Within PET-OMat-S (machine-learned potential), ScAl₇N₈ [#8] (+1.5% [100]/[001] shear strain) is found to have an energy relative to the unstrained cell of 0.767 meV/atom and a shear stress of 1.508 GPa.
Within r²SCAN, VWO5 [I4mm] is found to have a volume of 17 Å³/atom.
2H-SiC [P63mc] was studied in SCAN, where its mean electron mass equals 0.35 m_e. Experimentally, SiC (α, wurtzite, P63mc) has an electron mass of 0.6 m_e.
SnBi [#221] was studied in PET-OMat-S (machine-learned potential), where its volume equals 30 Å³/atom.
Within MACE-MPA-0 (machine-learned potential), ZrGeO4 [P4/nbm] is found to have a volume of 11 Å³/atom. As measured, ZrGeO4 (I41/a) has a volume of 10.41 Å³/atom (diffraction).
Within GGA-PBEsol, CuAuRe₂O₈ [#82] (remark: doubtful) is found to have a hole mass (harmonic mean over directions) of 2.807 m_e.
SnGeO₄ [#65] (+0.5% strain applied along the [100] axis) was studied in WC, where its computed band gap equals 0.5 eV.
GeSSe [#5] (ordered C2 structure) was studied in PET-OMAD-S (machine-learned potential), where its transverse speed of sound in a polycrystal equals 1.658 km/s and its elastic Debye temperature equals 186.8 K.
Within GGA-PBE, Ru₂FeNi [#12] ((001) biaxial strain, ε = -1.2%) is found to have a net moment of 0.5 μB/atom.
Within DFT-LDA, Sc₃InN₄ [#12] (biaxially strained by -1.5% in the (001) plane, cell otherwise fixed) is found to have a mean electron mass of 0.45 m_e.
CsRbNaScF₆ [#216] was studied in GGA-PBEsol, where its computed band gap equals 7.1 eV.
Within PBE0@PBE, LiAg3Cl2Br2 [P4mm] is found to have a computed band gap of 2.9 eV.